hexagonal Ta₂MoN₃ (space group P6̄m2) by DFT (PBE) → mean density of states in a window of roughly ±0.2 eV centred on E_F 0.391 states/eV per atom
tetragonal HfZr₂TaN₄ (space group P4mm) by BLYP → mean density of states in a window of roughly ±0.2 eV centred on E_F 0.349 states/eV per atom
LiAu6Cd (space group P4/mmm), +1.5% shear strain between [110] and [001] by DFT (PBEsol) (remark: doubtful) → mean density of states in a window of roughly ±0.2 eV centred on E_F 0.309 states/eV per atom
CrSSe (space group P3m1), -1.5% biaxial strain in the (0001) plane by rev-vdW-DF2 → mean density of states in a window of roughly ±0.2 eV centred on E_F 0.587 states/eV per atom, average electron speed at the Fermi level 3.118 10⁵ m/s, spin polarization around the Fermi energy 80.87 %, largest local spin magnetic moment μ_spin 2.324 μ_B, strain-induced change in total energy 3.765 meV atom⁻¹, average in-plane stress (σ_xx + σ_yy)/2 (tensile > 0) -2.063 GPa
monoclinic ordered CGe₀.₅Si₀.₅ (space group C2/m), under 6 GPa pressure by PBE+D3 → mean density of states in a window of roughly ±0.2 eV centred on E_F 0.149 states/eV per atom
cubic neodymium monosulfide (space group Fm3̄m), uniaxial strain ε = -2.4% along [001] by DFT (PBEsol) → mean density of states in a window of roughly ±0.2 eV centred on E_F 1.051 states/eV per atom, average electron speed at the Fermi level 2.109 10⁵ m/s, spin polarization around the Fermi energy 78.70 %, largest local spin magnetic moment μ_spin 3.782 μ_B
cubic InWO₃ (space group Pm3̄m), +1.5% [001] uniaxial strain, lateral dimensions fixed by LAK (remark: doubtful) → mean density of states in a window of roughly ±0.2 eV centred on E_F 0.238 states/eV per atom
MoReS4 (space group R3m), at 6 GPa by DFT-LDA → mean density of states in a window of roughly ±0.2 eV centred on E_F 0.643 states/eV per atom
HfSi3C2Ge2 (space group P3m1) by DFT (PBE) (remark: doubtful) → mean density of states in a window of roughly ±0.2 eV centred on E_F 0.116 states/eV per atom
tetragonal AuInO₂ (space group P4mm) by DFT (PBEsol) → mean density of states in a window of roughly ±0.2 eV centred on E_F 0.603 states/eV per atom, average electron speed at the Fermi level 2.251 10⁵ m/s
HgSnSe2 (space group R-3m) by DFT (PBE) → mean density of states in a window of roughly ±0.2 eV centred on E_F 0.405 states/eV per atom, average electron speed at the Fermi level 6.346 10⁵ m/s
tetragonal LiFeP (space group P4/nmm) by BLYP → mean density of states in a window of roughly ±0.2 eV centred on E_F 0.514 states/eV per atom
CrCoBr4 (space group Cmmm), at 2 GPa by DFT (PBEsol) (remark: doubtful) → mean density of states in a window of roughly ±0.2 eV centred on E_F 0.762 states/eV per atom
tetragonal Mn₆Hg₂CN (space group P4/mmm) by DFT-LDA → mean density of states in a window of roughly ±0.2 eV centred on E_F 1.051 states/eV per atom, spin polarization around the Fermi energy -13.08 %, largest local spin magnetic moment μ_spin 2.631 μ_B
rhombohedral ZrSSe (space group R3m) by DFT-LDA (remark: doubtful) → mean density of states in a window of roughly ±0.2 eV centred on E_F 0.217 states/eV per atom
AgCuPdSn (space group R3m) by r2SCAN+rVV10 → mean density of states in a window of roughly ±0.2 eV centred on E_F 0.310 states/eV per atom
hexagonal WPCl (space group P6̄m2) by rev-vdW-DF2 → mean density of states in a window of roughly ±0.2 eV centred on E_F 0.674 states/eV per atom
tetragonal platinum diarsenide (space group I4/mmm) by DFT (PBEsol) → mean density of states in a window of roughly ±0.2 eV centred on E_F 0.451 states/eV per atom, average electron speed at the Fermi level 6.947 10⁵ m/s
trigonal Ge₂Ti₂Te₅ (space group P3̄m1), uniaxial strain ε = +3% along [112̄0] by DFT-LDA → mean density of states in a window of roughly ±0.2 eV centred on E_F 0.800 states/eV per atom
hexagonal La₂Y₂Si₃ (space group P6̄m2), under 1.5 GPa pressure by r2SCAN meta-GGA → mean density of states in a window of roughly ±0.2 eV centred on E_F 0.967 states/eV per atom
hexagonal Ni₃AgCuIn (space group P6̄m2), under 5 GPa pressure by DFT-LDA → mean density of states in a window of roughly ±0.2 eV centred on E_F 0.633 states/eV per atom
C15 ZrFe₂ (space group Fd3̄m) by DFT (PBE) → mean density of states in a window of roughly ±0.2 eV centred on E_F 0.857 states/eV per atom, spin polarization around the Fermi energy -15.52 %, largest local spin magnetic moment μ_spin 1.733 μ_B; vs experiment: ordered moment 2.11 μB (for Fe, leaving out a diffuse negative magnetisation, at 4.2 K, by polarised neutron diffraction, on a single crystal)
trigonal Cs₂MnCoI₆ (space group P3̄m1) by DFT (PBE) → mean density of states in a window of roughly ±0.2 eV centred on E_F 0.633 states/eV per atom, spin polarization around the Fermi energy 98.71 %, largest local spin magnetic moment μ_spin 4.253 μ_B
cubic Laves phase yttrium dialuminide, keeping the CaAl₂ lattice by RPBE → mean density of states in a window of roughly ±0.2 eV centred on E_F 0.590 states/eV per atom